First-principles data

low quartz (silica), (0001) surface, 5.5 Å thick; PBEsol; ionization potential: 8.25 eV; vs observed: SiO2 (amorphous): ionisation energy 9.4 eV
LaCu2Sn2 (space group P4/nmm); PBE; atomic volume: 21.9 Å3/atom; vs observed: volume 20.94 Å³/atom (diffraction)
(001) FeB-type YNi surface (space group Pnma), 13.5 Å thick; r2SCAN (remark: doubtful: the k-mesh, or the interpolation on it, may be too coarse); density of states within about 0.2 eV of the Fermi energy: 0.626 states/eV per atom
Pt3TeSSe4, ultrathin sheet; PBEsol; formation energy per atom: -0.34 eV atom⁻¹
(11-20) TiNbC surface (space group P3m1), 7.6 Å thick; PBEsol; workfunction: 3.34 eV
(100) GeSc2SeTe3 surface (space group Imm2), 5.8 Å thick; LDA; EA: 4.39 eV
TaNbTiN3 (space group P3); PBEsol; density of states within about 0.4 eV of the Fermi energy: 0.250 states/eV per atom
(100) Ga3AsSb2 surface (space group Imm2), 4.2 Å thick; PBEsol; ionization potential: 4.98 eV
Ga3AlAs3Sb (space group P3m1), (11-20) surface, 8.3 Å film; PBE+D4 (remark: doubtful: it includes the strain energy of another functional's geometry); surface energy γ: 0.69 J/m^2
(010) CoNiB surface (space group Ima2), 7.4 Å thick; PBE (remark: doubtful: it includes the strain energy of another functional's geometry); surface energy γ: 2.98 J/m^2
CsGaRe2O6 (space group P4/mmm), N substituting for O (4-fold site), 8.33% N-doped; PBEsol; density of states within about 0.4 eV of the Fermi energy: 0.496 states/eV per atom
wurtzite InN (space group P63mc), Zn substituting for In, 1 in 18; PBE; substitution energy: 1.34 eV
(110) zinc-blende cadmium selenide surface (space group F-43m), 8.6 Å thick; RPBE; EA: 4.09 eV; vs observed: CdSe (wurtzite, P63mc): electron affinity 4.95 eV (300 K)
Bi4SSeTe4 (space group C2/m), ultrathin sheet, layer number N = 1; PBE+D3(BJ); mean distance to the closest neighbouring atom: 3.028 Å; z_max − z_min of the atomic positions: 7.258 Å; length of lattice vector a: 4.248 Å; lattice parameter b: 7.357 Å
(110) PtNi3Al4 surface (space group P4/mmm), 10.2 Å thick; r2SCAN+rVV10 (remark: doubtful: it includes the strain energy of another functional's geometry); surface energy γ: 1.82 J/m^2
diamond-cubic Ge (space group Fd-3m), neutral Ge vacancy, 32-atom cell; PBEsol; average outward relaxation of the first-neighbor shell around the defect: -0.400 Å; greatest distance moved by any host atom: 0.400 Å